DFT results

formula	space group	case	functional	remark	result	measured
GaCoBa2	No. 160	-	HSE06	-	density of states N(E) averaged over approximately EF ± 0.2 eV 0.870 states/eV per atom	-
Lu3YO8	No. 8	-	MACE-MPA-0 (machine-learned potential)	-	average volume per atom 12 A^3/atom	-
Ga3InP2As2	No. 8	-	GAM	-	ΔHf -0.3 eV per atom	-
In2GaAl2P5	I-4m2	-	GFN1-xTB (tight binding)	-	average volume per atom 23 A^3/atom	-
Pt2Ta5	No. 139	-	HSE06	-	lowest zone-center optical phonon frequency (negative if imaginary) 68.29 cm-1	-
CaSO4	Pmn21	-	PBEsol	-	Debye temperature from elastic constants 424.7 K	-
4H-ZnS	P63mc	-1% uniaxial strain along [0001]	vdW-DF	-	average volume per atom 21 A^3/atom	unstrained ZnS (4-layer polytype, P63mc): volume = 19.81 Å³/atom (diffraction)
Mo3S4Se2	P3m1	-	r2SCAN+rVV10	-	crystallographic density Dx 5.636 g/cm^3; average nearest-neighbor distance 2.445 Å; unit-cell edge length a 3.236 Å; lattice constant c 18.65 Å; average of the 6 shortest interatomic distances from the Mo site 2.462 Å	-
MgSeO4	No. 31	-	PBEsol	-	mh* (harmonic average over directions) 2.415 m_0; Voigt–Reuss–Hill shear modulus 39.73 GPa; Hill-averaged Young's modulus 100.0 GPa; Poisson's ratio (Hill) 0.259; longitudinal acoustic velocity (polycrystalline average) 5.589 km/s	-
SnHf2Se6	No. 164	+0.5% biaxial strain in the (0001) plane	r2SCAN+D3(BJ)	-	average volume per atom 26 A^3/atom	-
W2GeP	No. 99	-	PBEsol	-	ΔHf -0.2 eV per atom	-
Ru	Cmcm	-	PBEsol	-	average volume per atom 13 A^3/atom	Ru (P63/mmc): volume = 13.57 Å³/atom (diffraction)
SrCdSn2P4	I-4	-	r2SCAN+D3(BJ)-ATM	-	average volume per atom 27 A^3/atom	-
Hf2Ge	No. 140	+1% uniaxial strain along [110]	PET-MAD-S 1.6 (machine-learned potential)	without LO-TO splitting	highest-frequency Γ mode without LO–TO splitting 234 cm-1	-
W2Mo2Se7S	No. 8	-1% uniaxial strain along [001]	r2SCAN+D3(BJ)	without LO-TO splitting	highest-frequency Γ mode without LO–TO splitting 414 cm-1	-
InAgAuMg	No. 216	on the lattice of MgIrAgIn	MS-B86bl	-	computed energy band gap 0.0 eV	-
Ta2HfN	No. 129	at 2 GPa	PET-OMat-S (machine-learned potential)	without LO-TO splitting	highest-frequency Γ mode without LO–TO splitting 552 cm-1	-
Cd3AsClI2	No. 6	-	PBEsol	-	computed min. direct gap 0.744 eV	-
Mn6N	No. 162	-1.6% biaxial strain in the (0001) plane	PBEsol+DMFT	-	computed energy band gap 0.0 eV	-
Al5PAsSb3	No. 44	at 2 GPa	HSE06	-	computed min. direct gap 1.525 eV	-
BaMgAlSn2	I-4m2	-	HISS	-	computed energy band gap 0.0 eV	-
In3Al2As3Sb2	R3m	+3% biaxial strain in the (10-10) plane	MACE-MPA-0 (machine-learned potential)	-	average volume per atom 31 A^3/atom	-
MgPb2SSe2	No. 44	-0.75% uniaxial strain along [100]	r²SCAN	-	average volume per atom 26 A^3/atom	-
Ga3In2P4Sb	No. 160	-	HSE06	-	average volume per atom 24 A^3/atom	-
ZnMgSSe	No. 186	at 4 GPa	PBEsol	without LO-TO splitting	highest-frequency Γ mode without LO–TO splitting 385 cm-1	-
AgBa2NaBr6	No. 146	at 2 GPa	r2SCAN+D3(BJ)-ATM	doubtful; without LO-TO splitting	highest-frequency Γ mode without LO–TO splitting 230 cm-1	-
stannite Cu2HgGeTe4	I-42m	-	SevenNet-0 (machine-learned potential)	-	ΔHf -0.2 eV per atom	-
MnCr2Ta	No. 216	-	r²SCAN	-	unit-cell edge length a 5.886 Å; crystallographic density Dx 11.07 g/cm^3; average nearest-neighbor distance 2.549 Å; shortest Cr–X distance (X in the first shell) 2.549 Å; maximum distance from Cr to its first-shell neighbors 2.549 Å	-
AuTa	No. 221	1 + 1 superlattice	EAM (force field)	-	average volume per atom 18 A^3/atom	-
NiSi2	Fm-3m	-1.5% biaxial strain in the (110) plane	GFN1-xTB (tight binding)	without LO-TO splitting	highest-frequency Γ mode without LO–TO splitting 220 cm-1	-
SnYN2	No. 166	-	PET-OMat-S (machine-learned potential)	-	elastic modulus C44 46.56 GPa; Poisson's ratio (Hill) 0.305; longitudinal acoustic velocity (polycrystalline average) 5.758 km/s; polycrystalline shear wave velocity 3.048 km/s; Debye temperature from elastic constants 411.2 K	-
NbWSiGe	No. 25	-	r²SCAN	-	computed energy band gap 0.0 eV	-